Task: estimate the HSE result for a freestanding sheet of Cr2I2ClBr3.
Answer: calculated band gap 2.59 eV

Q: What does GW (G₀W₀@PBE) give for rock-salt MgO?
A: The calculated band gap is 7.18 eV.
In experiments on it, the band gap is 7.8 eV (direct).

Task: estimate the GGA-PBE result for tetragonal BaSrTi2O6 (P4/mmm, #123).
Answer: calculated band gap 1.87 eV
Experiment gives Ba0.5Sr0.5TiO3 (alloy, Pm-3m) an optical gap of 3.2 eV (film, spin-coated at 8000 rpm on Si, annealed at 850 C, Tauc plot from reflectance).

Task: estimate the r²SCAN result for monoclinic Sc2GeSiO7 (Cm, #8).
Answer: calculated band gap 5.02 eV

Task: estimate the GW (G₀W₀@PBEsol) result for Mo2S2SeTe (P3m1) (remark: doubtful: the step to a band edge, which was taken from another method's bands, may not hold here).
Answer: calculated band gap 0.78 eV

Task: estimate the HSE06@PBE result for AlYLu2O6 (R32).
Answer: calculated band gap 4.97 eV

Q: What does GGA-PBEsol give for a freestanding sheet of VPtSe4?
A: The calculated band gap is 0.00 eV.

Q: What does HSE06@PBE give for orthorhombic Hf3Si3N8 (Imm2, #44)?
A: The calculated band gap is 2.50 eV.

Q: What does rev-vdW-DF2 give for orthorhombic InBN2 (Amm2, #38)?
A: The calculated band gap is 0.47 eV.

Q: What does GGA-PBE give for tetragonal HfZr2TiS8 (P-4m2, #115)?
A: The calculated band gap is 0.36 eV.

Q: What does LAK give for orthorhombic Sb2Te3 (Pnma, #62) (remark: doubtful)?
A: The calculated band gap is 0.46 eV.
Experiment gives Sb2Te3 (R-3m) a band gap of 0.28 eV.

Q: What does GGA-PBEsol give for triclinic Pt2SeTe3 (P1, #1)?
A: The calculated band gap is 0.00 eV.

Task: estimate the r²SCAN result for Ag (Fm-3m).
Answer: calculated band gap 0.00 eV
Experiment gives Ag (Fm-3m) a band gap of 0 eV (a metal, no gap).

Q: What does rSCAN give for trigonal NbSi5C3Ge3 (P3m1, #156) (under biaxial strain of +3.6% in the (0001) plane)?
A: The calculated band gap is 0.00 eV.

Task: estimate the GGA-PBEsol result for TiPb2NbO6 (Pmm2).
Answer: calculated band gap 0.00 eV

Task: estimate the PBE+D3 result for InAlN2 (Cm) (+1.6% biaxial strain in the (001) plane).
Answer: calculated band gap 1.12 eV
Experimentally, Al0.5In0.5N (alloy, wurtzite, P63mc) has an optical gap of 2.56 eV (film, sputtered on sapphire, degenerate n-type 10^20-10^21 cm-3, Burstein-Moss shifted).